AgLi in #187, using the LiPt cell parameters | DFT-r2SCAN | calculated E$_{g}$: 0.00 eV
GaBPSb in #156 | DFT-PBEsol | elastic constant C$_{13}$: 26.49 GPa | elastic constant C$_{33}$: 235.0 GPa | elastic constant C$_{44}$: 47.36 GPa | Hill-averaged Poisson ratio: 0.212 | empirically predicted hardness H$_{V}$: 9.839 GPa | polycrystalline longitudinal elastic wave velocity v$_{l}$: 5.915 km s⁻¹
alpha-quartz silicon(IV) oxide, +1% (0001) biaxial strain, out-of-plane dimension fixed | HSE06@PBE | calculated E$_{g}$^dir: 7.921 eV; vs experimental value: unstrained SiO2 (P42/mnm): optical gap 8.75 eV (single crystal, 290 K, optical absorption threshold)
GeSi$_{3}$ in #156, (0001) plane strained biaxially by -3% | HSE06@PBE | calculated E$_{g}$^dir: 1.735 eV
LiLu in #221, using the LuAu cell parameters | DFT-r2SCAN | average DOS within approximately ±0.2 eV of the Fermi level: 0.857 states/eV per atom | average Fermi velocity: 3.764 10⁵ m/s | isotropic shear modulus μ (Hill approximation): 26.42 GPa | Hill-averaged Young's modulus: 66.99 GPa | elastic constant C$_{11}$: 70.79 GPa | elastic constant C$_{12}$: 36.71 GPa
octalithium stannate in #148 | DFT-PBE | calculated E$_{g}$: 4.13 eV
cesium hexafluorobromate(V) in #148 | DFT-r2SCAN | calculated E$_{g}$^dir: 4.281 eV
Cs4I3Cl in Im-3m | DFT-PBE | atomic volume: 45.0 A^3/atom
tetragonal yttrium dicarbide in #139, under uniaxial strain of -1% in the [001] direction | PW91 | atomic volume: 13.8 A^3/atom; vs experimental value: unstrained YC2 (I4/mmm): volume 13.95 Å³/atom (diffraction)
NaInO2 in R-3m | PBEsol on HSE06 bands + SOC | mean mobility of electrons over crystal directions at 300 K: 187.2 cm2/V·s | μ$_{e}$ in the basal plane at 300 K: 206.8 cm2/V·s | c-axis electron mobility μ$_{n}$ (300 K): 148.2 cm2/V·s | electron mobility parallel to the applied stress at 300 K: 148.2 cm2/V·s | average electron mobility perpendicular to the stress at 300 K: 206.8 cm2/V·s
AlMo$_{3}$ in #221, using the Mo$_{3}$Ni cell parameters | vdW-DF2 | average DOS within approximately ±0.2 eV of the Fermi level: 0.820 states/eV per atom | average Fermi velocity: 4.273 10⁵ m/s
cubic boron antimonide | DFT-PBEsol | atomic volume: 17.9 A^3/atom
Al2TaRu3 in P4/mmm | PET-OMat-S (machine-learned potential) | atomic volume: 14.5 A^3/atom
α-hafnium metal, at 1.5 GPa | DFT-PBE | average DOS within approximately ±0.2 eV of the Fermi level: 0.781 states/eV per atom | average Fermi velocity: 3.710 10⁵ m/s
zinc blende cadmium(II) selenide in #216, (111) plane strained biaxially by +2.4% | PBEsol+D3(BJ) | electron band mass: 0.04 m_0; vs experimental value: CdSe (F-43m): electron mass 0.119 m_e (film, doped, 10.5 nm, 4.2 K, cyclotron resonance)
cubic ruthenium diselenide | DFT-PBEsol | crystallographic density D$_{x}$: 8.294 g/cm³ | mean nearest-neighbor separation: 2.461 Å | cell parameter a: 5.919 Å | average distance from the Ru site to its 6 nearest neighbors: 2.461 Å; vs experimental value: density 8.25 g/cm³ (pyrite), a = 5.933 Å (pyrite)